First-principles data

Compound	Symmetry	Case	Theory	Remark	Result	lab value
MgCd4ZnTe6	P3m1	-	HSE03	-	calculated largest gap near E_F 1.559 eV; calculated energy separation between the highest filled and lowest empty states 1.559 eV	-
Ca2Rh3Pt	R-3m	-	MS0	-	average DOS within approximately ±0.4 eV of the Fermi level 0.734 states/eV per atom	-
TaSn2S2Se4	P3m1	neutral Se-on-S antisite (next to 3 Sn), 36-atom cell	SCAN+rVV10	-	average DOS within approximately ±0.4 eV of the Fermi level 0.236 states/eV per atom	-
Au14CuIn	Amm2	neutral gold vacancy (V_Au) (site 1 of 7), 32 atoms per supercell	r²SCAN	-	average DOS within approximately ±0.4 eV of the Fermi level 0.281 states/eV per atom	-
Ni3Ga7	Im-3m	neutral nickel vacancy (V_Ni), 40 atoms per supercell	HSE12s	-	average DOS within approximately ±0.4 eV of the Fermi level 0.185 states/eV per atom	-
Cs3MoO3F3	R3	tantalum incorporated on the molybdenum sublattice (Ta_Mo), substitution level 1/4	TM	doubtful: it includes the strain energy of another functional's geometry	substitution energy E_sub -0.54 eV	-
YAuSi (0 0 1) surface	Pnma	t_film = 3.9 Å	PBEsol	-	vacuum work function 2.87 eV	-
Y2RhSn	P2_1/m	-	r2SCAN+SOC	doubtful: it includes the strain energy of another functional's geometry	formation energy from the elements -0.88 eV atom⁻¹	-
ScHfZr2	Pnma	-	PET-OMAD-S (machine-learned potential)	-	formation energy from the elements -0.01 eV atom⁻¹	-
RhIn2	P-62m	-	HISS	-	average DOS within approximately ±0.2 eV of the Fermi level 0.212 states/eV per atom	-
YCoF5	C2/c	neutral antisite cobalt on the yttrium sublattice (Co_Y), 28 atoms per supercell	PBEsol	-	net magnetic moment of the simulation cell (spin only) 16 Bohr magnetons; largest local magnetic moment (spin contribution) 2.781 Bohr magnetons	-
GaAlNSb	Cc	(010) surface, 7.5 Å film	r²SCAN	-	electron affinity (EA) 3.75 eV	-
Ti3Nb2W2N7	P3m1	Hf substituting for W (site 2 of 2), 25% Hf	r²SCAN	-	average DOS within approximately ±0.4 eV of the Fermi level 0.428 states/eV per atom	-
VIr2Zn	P4/mmm	-	r²SCAN	-	formation energy from the elements -0.46 eV atom⁻¹	-
Ga4P2SbAs	Pm	-	TASK	-	harmonic average of the effective mass of holes over crystal directions 0.218 m₀	-
ScRh6Ga5	C2/m	-	HSE06	-	average DOS within approximately ±0.4 eV of the Fermi level 0.246 states/eV per atom	-
full-Heusler Co2FeSi	-	arsenic incorporated on the iron sublattice (As_Fe), substitution level 1/8	BEEF-vdW	doubtful: it includes the strain energy of another functional's geometry	substitution energy E_sub 1.61 eV	-
WAl5	P6_322	barium incorporated on the tungsten sublattice (Ba_W), substitution level 1/8	r²SCAN	-	unit-cell parameter a 4.930 Å; c 8.997 Å; ⟨d_NN⟩ (dopant site, 12-fold coordination) 2.996 Å; volume change per atom 4.434 %	-
tetragonal CaWO4 (1 0 1) surface	-	t_film = 4.7 Å	HISS	-	electron affinity (EA) 1.60 eV	-
NaLa2IrO6	P2_1/c	-	N12	-	largest local magnetic moment (spin contribution) 1.075 Bohr magnetons	-
Ta2VO6 (11-20) surface	P-31m	t_film = 10.3 Å	LDA+U	-	largest local magnetic moment (spin contribution) 2.664 Bohr magnetons	-
Mg2PtAg3O6	C2/m	-	MACE-MPA-0 (machine-learned potential)	-	compression modulus 93 GPa	-
NbCoGe	F-43m	-	PBEsol	-	compression modulus 199 GPa	-
Pd3CuSe6	R3	Ni substituting for Pd (site 1 of 3), 1 in 12	LDA	doubtful: it includes the strain energy of another functional's geometry	substitution energy E_sub 0.10 eV	-
Hg2MgZn3SSe5	Cm	-	HSE06	-	formation energy referenced to the Cm phases of Hg2Zn4SSe5 and Hg2Mg4SSe5 0.161 meV/atom	-
NaHgPS4 (1 0 0) surface	I-4	t_film = 15.9 Å	PET-OMat-S (machine-learned potential)	doubtful: the cells may differ in a second way, such as a distortion that only some of them made, so their differences needn't come from the stated change	E_surf 0.08 J/m^2	-
Fe3Al2Si3	P-1	Ga substituting for Al (15-fold site), 1 in 8	PBEsol	-	substitution energy E_sub 0.41 eV	-
scheelite-type LuVO4 (1 0 1) surface	I4_1/a	t_film = 9.0 Å	HISS	-	calculated VBM–CBM gap 5.45 eV	bulk LuVO4 (I41/amd): band gap 3.87 eV (luminescence excitation spectra)
KLiO (0 0 1) surface	Cmce	t_film = 12.8 Å	HSE06	-	calculated smallest valence-to-conduction band gap at the same k-point 3.253 eV	-
Rh2Sn3	P6_3/mmc	-	HSE06	-	calculated VBM–CBM gap 0.00 eV	-
IrAgBi2O8	P2/m	neutral O vacancy (site 2 of 3), 24-atom cell	PBEsol	-	average DOS within approximately ±0.4 eV of the Fermi level 0.476 states/eV per atom	-
C15 YbRh2	-	-	HSE06	-	average DOS within approximately ±0.4 eV of the Fermi level 1.356 states/eV per atom; spin polarisation in the vicinity of the Fermi level -13.69 %; largest local magnetic moment (spin contribution) 0.100 Bohr magnetons	-